Q: What does rVV10 give for BaGe7P12 (#148)?
A: The calculated E_gap is 1.02 eV.
As measured, it has a band gap of 1.6 eV (powder, diffuse reflectance).

Q: What does DFT (PBEsol) give for AlRh7Ni6Ag2 (#121)?
A: The DOS within ~0.4 eV of EF is 1.332 states/eV per atom and the E_mix (ref. Al4Ni3Ag and Rh4Ni3Ag, both P-4m2) is -80.20 meV atom⁻¹.

Task: estimate the BLYP result for a 2D slab of W2ReMoS6Se2 (remark: doubtful: it includes the strain energy of another functional's geometry).
Answer: ΔEf -0.57 eV/atom

Task: estimate the r2SCAN meta-GGA result for a (110) slab of MgZn2Te3 (#20) (d_slab = 5.9 Å).
Answer: γ_surf 0.35 J m⁻²

Q: What does rev-vdW-DF2 give for VW4CN4 (#156)?
A: The DOS within ~0.4 eV of EF is 0.414 states/eV per atom.

Q: What does HSE06 hybrid DFT give for a zirconium atom occupying a hafnium lattice site in Hf2VRh5 (#55) (1 of 8 replaced)?
A: The DOS within ~0.4 eV of EF is 0.439 states/eV per atom.

Q: What does DFT (PBEsol) give for a (100) slab of In3Ga2As5 (#5) (d_slab = 18.7 Å)?
A: The calculated E_gap is 0.69 eV.

Task: estimate the DFT-LDA result for a (10-10) slab of Zr2TiN (#194) (d_slab = 11.0 Å).
Answer: work function Φ 3.64 eV

Q: What does DFT (PBEsol) give for a silicon atom occupying an aluminum lattice site in inverse Heusler Fe2CoAl (1 of 8 replaced)?
A: The energy of substitution is -0.77 eV.

Q: What does DFT (PBEsol) give for La3Ni2Ge2 (Immm)?
A: The frequency of the lowest Γ-point optical mode (negative values denote imaginary frequencies) is 36.74 1/cm.

Q: What does DFT (PBEsol) give for Ga2SiSe (#122)?
A: The orientationally averaged effective hole mass (harmonic average) is 0.170 m0, the G_Hill is 34.38 GPa, the Young's modulus (Voigt–Reuss–Hill average) is 87.02 GPa, the C11 is 92.19 GPa and the C12 is 48.55 GPa.

Q: What does DFT (PBEsol) give for a (10-10) slab of Fe2CoNi3 (#164) (d_slab = 8.5 Å)?
A: The calculated E_gap is 0.00 eV.

Task: estimate the HSE06 hybrid DFT result for a zirconium atom occupying a tin lattice site in Cu3Sn (#194) (1 of 6 replaced).
Answer: DOS within ~0.4 eV of EF 0.264 states/eV per atom

Q: What does HSE12s give for a (110) slab of CaY4Rh5 (#123) (d_slab = 7.2 Å)?
A: The DOS within ~0.2 eV of EF is 0.579 states/eV per atom.

Q: What does DFT (PBEsol) give for a neutral aluminum vacancy defect in AlSnS2 (#166) (28 atoms per supercell)?
A: The DOS within ~0.4 eV of EF is 0.107 states/eV per atom.

Task: estimate the DFT (PBEsol) result for TaFeIrAl (#119).
Answer: DOS within ~0.4 eV of EF 0.425 states/eV per atom and largest local spin magnetic moment μ_spin 1.377 μ_B

Task: estimate the DFT (PBEsol) result for a nitrogen atom occupying a carbon lattice site in CsC2O2 (#12) (1 of 16 replaced) (remark: doubtful).
Answer: calculated largest gap near EF 0.935 eV

Q: What does DFT (PBEsol) give for a neutral nickel vacancy defect (12-fold site) in HfNi6Si4 (#187) (33-atom supercell, referenced to the pure elements)?
A: The formation energy is 1.58 eV.

Task: estimate the r²SCAN-L result for a neutral Ga vacancy (site 2 of 5) in Sr2MgGa7 (P-4m2) (30-atom cell).
Answer: DOS within ~0.4 eV of EF 0.291 states/eV per atom

Task: estimate the DFT (PBEsol) result for a neutral sodium vacancy defect (site 2 of 2) in Na2LiTlCl6 (#146) (40 atoms per supercell).
Answer: calculated largest gap near EF 2.647 eV and calculated highest occupied to lowest unoccupied eigenvalue gap 0.000 eV

Q: What does HSE06 hybrid DFT give for a (100) slab of LaAu6 (#15) (d_slab = 7.7 Å)?
A: The calculated E_gap is 0.00 eV.

Q: What does SevenNet-0 (machine-learned potential) give for SrPb3O4 (#221)?
A: The Debye temperature ΘD from the average sound velocity is 253.8 K.

Task: estimate the r2SCAN meta-GGA result for a neutral Li interstitial in Co3O4 (Fd-3m) (28-atom cell) (remark: doubtful: the cell isn't fully relaxed).
Answer: total spin magnetic moment of the cell 12.96 μ_B and largest local spin magnetic moment μ_spin 2.837 μ_B

Q: What does HSE03+SOC give for a (10-10) slab of hcp Sn (#194) (d_slab = 11.7 Å)?
A: The calculated E_gap is 0.00 eV.
In the lab, bulk Sn (α) shows a band gap of 0.0 eV (0 K, direct).

Q: What does DFT (PBEsol) give for a (100) slab of CuNb2O6 (#2) (d_slab = 14.6 Å) (remark: not the ground state; doubtful: the gap is so narrow that the bands may be crossed or inverted)?
A: The calculated E_gap is 0.09 eV.
In the lab, CuNb2O6 (phase not stated) shows a band gap of 1.9 eV (powder, p-type, solution combustion synthesis, calcined at 600 C).

Task: estimate the PET-OMat-S (machine-learned potential) result for a platinum atom occupying a gold lattice site (next to 9 Au, 1 La and 4 Zn) in LaAu7Zn5 (#5) (1 of 14 replaced) (remark: doubtful).
Answer: energy of substitution -0.17 eV

Q: What does r2SCAN meta-GGA give for AgCu5 (#123)?
A: The lattice parameter a is 2.656 Å and the c-axis lattice parameter is 10.60 Å.

Q: What does HSE06 hybrid DFT give for a neutral lithium interstitial defect in TiSiC2 (#115) (32-atom supercell, referenced to the pure elements) (remark: doubtful: it includes the strain energy of another functional's geometry)?
A: The formation energy is 0.54 eV.

Q: What does r2SCAN meta-GGA give for a (110) slab of WIr2In (#123) (d_slab = 8.1 Å)?
A: The calculated E_gap is 0.00 eV.

Q: What does r2SCAN meta-GGA give for TiAu4 (C2/m)?
A: The lattice parameter a is 9.227 Å, the lattice constant b is 3.980 Å and the c-axis lattice parameter is 6.525 Å.

Task: estimate the r2SCAN meta-GGA result for neutral zinc on the platinum site (site 3 of 3) in Pt5PdZn2 (#55) (32 atoms per supercell).
Answer: DOS within ~0.4 eV of EF 0.719 states/eV per atom

Q: What does DFT (PBEsol) give for the (110) surface of TaV2W3 (P4/mmm) (8.8 Å film)?
A: The DOS within ~0.2 eV of EF is 0.886 states/eV per atom.